{"formula": "GaCr₃", "sg": "Fm3̄m, cubic", "xc": "MACE-MPA-0 (machine-learned potential)", "remark": "without LO-TO splitting", "ω_max(Γ) [cm⁻¹]": 256}
{"formula": "Cu₂Ba₃O₅", "sg": "Immm, orthorhombic", "xc": "r2SCAN", "remark": "without LO-TO splitting", "ω_max(Γ) [cm⁻¹]": 483}
{"formula": "SnTaSe₂", "sg": "P6̄m2, hexagonal", "case": "under uniaxial strain of -0.75% in the [11̄00] direction", "xc": "rev-vdW-DF2", "remark": "without LO-TO splitting", "ω_max(Γ) [cm⁻¹]": 276}
{"formula": "D019 Mn₃Ge", "case": "ε = -2.25% along [0001], all other strain components zero", "xc": "HSE06", "remark": "without LO-TO splitting", "ω_max(Γ) [cm⁻¹]": 252}
{"formula": "ZnHgCdS₃", "sg": "Imm2, orthorhombic", "xc": "r2SCAN", "remark": "without LO-TO splitting", "ω_max(Γ) [cm⁻¹]": 298}
{"formula": "Ni₄Nb", "sg": "I4/m, tetragonal", "xc": "PBEsol", "remark": "without LO-TO splitting", "ω_max(Γ) [cm⁻¹]": 248}
{"formula": "HfMoB4", "sg": "Immm", "xc": "PBEsol", "remark": "without LO-TO splitting", "ω_max(Γ) [cm⁻¹]": 872}
{"formula": "cubic SnO₂", "sg": "Pa3̄, cubic", "case": "under uniaxial strain of +0.5% in the [111] direction", "measured": "unstrained SnO2 (rutile, P42/mnm): highest zone-centre phonon = 779.5 cm⁻¹ (powder, 80 K, Raman spectroscopy)", "xc": "N12", "remark": "without LO-TO splitting", "ω_max(Γ) [cm⁻¹]": 638}
{"formula": "Cd₂PbRb₂Se₄", "sg": "C2/m, monoclinic", "case": "ε = +3% along [010], all other strain components zero", "xc": "PBEsol", "remark": "without LO-TO splitting", "ω_max(Γ) [cm⁻¹]": 195}
{"formula": "InTa₃", "sg": "P4/mmm, tetragonal", "case": "(100) plane strained biaxially by +1.2%", "xc": "HSE06", "remark": "without LO-TO splitting", "ω_max(Γ) [cm⁻¹]": 183}
{"formula": "KIn2", "sg": "Imma", "xc": "HSE06", "remark": "without LO-TO splitting", "ω_max(Γ) [cm⁻¹]": 128}
{"formula": "Cu₂LiAsS₄", "sg": "I4̄2m, tetragonal", "xc": "PBEsol", "remark": "without LO-TO splitting", "ω_max(Γ) [cm⁻¹]": 374}
{"formula": "ordered Mo₀.₇₅W₀.₂₅N", "sg": "P6̄m2, hexagonal", "case": "under uniaxial strain of +0.8% in the [112̄0] direction", "xc": "r2SCAN", "remark": "without LO-TO splitting", "ω_max(Γ) [cm⁻¹]": 590}
{"formula": "KNaLi2Te2", "sg": "P4mm", "xc": "PET-MAD-S 1.6 (machine-learned potential)", "remark": "without LO-TO splitting", "ω_max(Γ) [cm⁻¹]": 346}
{"formula": "LaSb₂O₄Br", "sg": "P4/mmm, tetragonal", "xc": "MACE-MPA-0 (machine-learned potential)", "remark": "without LO-TO splitting", "ω_max(Γ) [cm⁻¹]": 505}
{"formula": "InAgTe₂O₈", "sg": "C2/m, monoclinic", "xc": "HSE06", "remark": "without LO-TO splitting", "ω_max(Γ) [cm⁻¹]": 875}
{"formula": "FeAgSe₂", "sg": "I4̄2d, tetragonal", "case": "with the lattice vectors of AgFeS₂", "xc": "PBEsol", "remark": "without LO-TO splitting", "ω_max(Γ) [cm⁻¹]": 361}
{"formula": "PbSnSi₂S₆", "sg": "P312, trigonal", "xc": "r2SCAN+rVV10", "remark": "without LO-TO splitting", "ω_max(Γ) [cm⁻¹]": 560}
{"formula": "Ag2GeSSe2", "sg": "Imm2", "xc": "r2SCAN", "remark": "without LO-TO splitting", "ω_max(Γ) [cm⁻¹]": 295}
{"formula": "Sr2AuP", "sg": "R-3m", "xc": "PBEsol", "remark": "without LO-TO splitting", "ω_max(Γ) [cm⁻¹]": 213}
{"formula": "RuCoSrGe₂", "sg": "I4̄m2, tetragonal", "xc": "HISS", "remark": "without LO-TO splitting", "ω_max(Γ) [cm⁻¹]": 326}
{"formula": "Fe₇Mn", "sg": "Fm3̄m, cubic", "case": "with the lattice vectors of MnNi₇", "xc": "SevenNet-l3i5 (machine-learned potential)", "remark": "without LO-TO splitting", "ω_max(Γ) [cm⁻¹]": 163}
{"formula": "Zn₂CsRbP₂", "sg": "P3̄m1, trigonal", "xc": "HSE06", "remark": "without LO-TO splitting", "ω_max(Γ) [cm⁻¹]": 309}
{"formula": "CoTi₂H₂", "sg": "I4/mmm, tetragonal", "xc": "r2SCAN", "remark": "without LO-TO splitting", "ω_max(Γ) [cm⁻¹]": 1316}